PBEsol gives orthorhombic ordered Mg0.5Cd0.5F2 (Cmmm) (in-plane biaxial strain of +1.5%, (010)-oriented, i.e. {110} in the tetragonal setting) a lattice parameter a of 6.919 Å, a b lattice parameter of 7.060 Å and a c of 3.290 Å.

PBE predicts that tetragonal IrRhNiAl3 (P4mm) (remark: doubtful: the average over energy may be far from the value at the Fermi level itself, and can even change the other way) has a density of states within about 0.4 eV of the Fermi energy of 0.384 states/eV per atom.

PET-OMAD-S (machine-learned potential) gives the (11-20) surface of rhombohedral In2CS (R3m) (7.6 Å thick film) a surface energy σ of 0.84 J m⁻².

r2SCAN gives a neutral Hf vacancy in FeB-type HfSi (Pnma) (32-atom cell) a density of states within about 0.4 eV of the Fermi energy of 0.333 states/eV per atom.

HSE06@PBE predicts that the (010) surface of monoclinic HgZn5Te6 (Cm) (13.0 Å thick film) has a calculated bandgap energy of 2.03 eV.

PBEsol gives a substitutional nitrogen impurity at the oxygen site (site 1 of 2) in tetragonal YSi2NbO8 (I-4) (substitution level 1/16) a lattice parameter a of 4.747 Å, a c of 10.63 Å, an average distance from the dopant site to its nearest neighbor of 1.745 Å and a per-atom volume change ΔV/V0 of 0.842 %.

PBE gives triclinic SnSiGeO6 (P1) an electron band mass of 0.50 m_e.

r2SCAN predicts that the (110) surface of WMoSi4 (Cmme) (3.9 Å film) has a density of states within about 0.2 eV of the Fermi energy of 0.605 states/eV per atom.

PW91 gives the (100) surface of β-Ga2O3 (C2/m) (6.1 Å film) an E_vac − E_CBM of 5.14 eV. In the lab, the (100) surface of Ga2O3 (C2/m) shows an electron affinity of 4 eV (single crystal, (100) face, photoemission spectroscopy).

PBE predicts that beta-silicon nitride has a mass density of 3.130 g/cc, an average distance from each atom to its closest neighbor of 1.745 Å, a lattice parameter a of 7.664 Å, a c of 2.926 Å and an average distance between Si and its 4 nearest neighbours of 1.747 Å. In experiments on it, the density is 3.187 g/cm³ (β, theoretical density from lattice) and a = 7.608, c = 2.91 Å (β).

LDA gives the (001) surface of rock-salt yttrium nitride (Fm-3m) (12.3 Å thick film) an E_vac − E_CBM of 3.42 eV.

r2SCAN predicts that substitutional nitrogen in a sheet of C (carbon) (substitution level 1/32) has a lattice parameter a of 2.451 Å, a vertical distance between the top and bottom atoms of 0.000 Å, an average distance from the dopant site to its 3 nearest neighbors of 1.407 Å and a relative variation of the area per atom of -0.395 %.

SevenNet-l3i5 (machine-learned potential) predicts that monoclinic LuZrPt4 (C2/m) has a Voigt–Reuss–Hill shear modulus of 48.57 GPa, an isotropic Young's modulus in the Voigt–Reuss–Hill (VRH) scheme of 132.9 GPa and a frequency of the highest optical mode at Γ in the computed cell of 174.8 cm^-1.

PBEsol gives a neutral selenium antisite on the copper site in rhombohedral CuZnSe2 (R3m) (28-atom host supercell, chemical potentials taken from the elemental phases) a formation energy E_f of 0.87 eV.

PBEsol predicts that a (110) film of ScInN2 (about 9 Å thick ({100} on the underlying cubic axes), with Al for the outermost Sc) has a calculated bandgap energy of 0.18 eV.

SevenNet-l3i5 (machine-learned potential) gives orthorhombic BaSrHf2O6 (Cmmm) an average volume per atom of 14.5 Å3/atom.